First-principles data

We ran DFT-HSE06 on β-GaSe in P63/mmc and found that its calculated band-gap energy is 1.88 eV. When it is measured, the band gap is 2.0 eV.

When Mg2RhCu3 in R-3m is calculated with RPBE (remark: +2.28 eV and +2.80 eV on other faces), the RPBE adsorption energy of C is 3.37 eV.

We ran DFT-r2SCAN on a (321)-oriented surface of Zr2Si in I4/mcm and found that its surface energy σ is 2.22 J/m2.

We ran DFT-HSE06 on Ru2NbIn in Fm-3m and found that its calculated smallest direct gap is 0.61 eV and its calculated energy gap including spin-orbit interaction is 0.07 eV.

We ran r²SCAN+rVV10 on SbS2 in P-1 and found that its mean atomic volume is 24.1 Å³ per atom.

We ran DFT-HSE06 on Mg2Sc2SbN5 in P-1 and found that its calculated smallest direct gap is 3.07 eV and its calculated energy gap including spin-orbit interaction is 2.91 eV.

We ran DFT-r2SCAN on the (001) surface of Zn4GeS6 in Cc and found that its surface energy σ is 0.35 J/m2.

When La6AgBi5 in C2/m is calculated with DFT-r2SCAN, the shear elastic modulus is 23 GPa and the Young's modulus E is 59 GPa.